DFT results

Q: What does r²SCAN give for intermetallic PdCu$_{2}$ in C2/m, #12 (uniaxial strain ∥ [100]: +2.4%)?
A: The volume is 12.8 Å³ per atom.

Task: estimate the MS-PBEl result for Sc$_{3}$AlC (scandium aluminum carbide) in P6$_{3}$/mmc, #194.
Answer: volume 19.1 Å³ per atom

Task: estimate the optB88-vdW result for intermetallic NbVAu$_{2}$ in P4/mmm, #123 (+1.5% (110) biaxial strain).
Answer: volume 16.9 Å³ per atom

Task: estimate the PBEsol result for intermetallic Sr$_{2}$CdBi$_{2}$ in Cmc2$_{1}$, #36.
Answer: volume 34.1 Å³ per atom

Q: What does HSE06 give for MgCd$_{2}$Se$_{3}$ (magnesium cadmium selenide) in Cc, #9?
A: The volume is 28.1 Å³ per atom.

Task: estimate the HSE06 result for FePb2 in Fmmm.
Answer: volume 23.7 Å³ per atom

Q: What does HSE06 give for intermetallic TaNb$_{3}$Pd$_{4}$ in I4/mmm, #139?
A: The volume is 15.9 Å³ per atom.

Q: What does PBEsol+D3(BJ) give for SrMg$_{2}$S$_{3}$ (strontium magnesium sulfide) in P$\bar{3}$m1, #164?
A: The volume is 19.5 Å³ per atom.

Q: What does SevenNet-l3i5 (machine-learned potential) give for Rb$_{2}$PdAgF$_{6}$ (rubidium palladium silver fluoride) in Fm$\bar{3}$m, #225?
A: The volume is 17.2 Å³ per atom.

Q: What does r²SCAN give for V$_{5}$Si (vanadium silicide) in Cmmm, #65?
A: The volume is 13.0 Å³ per atom.

Task: estimate the PBE0-1/3+SOC result for scheelite-type YVO$_{4}$.
Answer: volume 11.6 Å³ per atom
As measured, YVO4 (I41/amd) has a volume of 13.28 Å³/atom (diffraction).

Task: estimate the r2SCAN+rVV10 result for ZrPt$_{2}$SSe$_{5}$ in P3m1, #156.
Answer: volume 22.2 Å³ per atom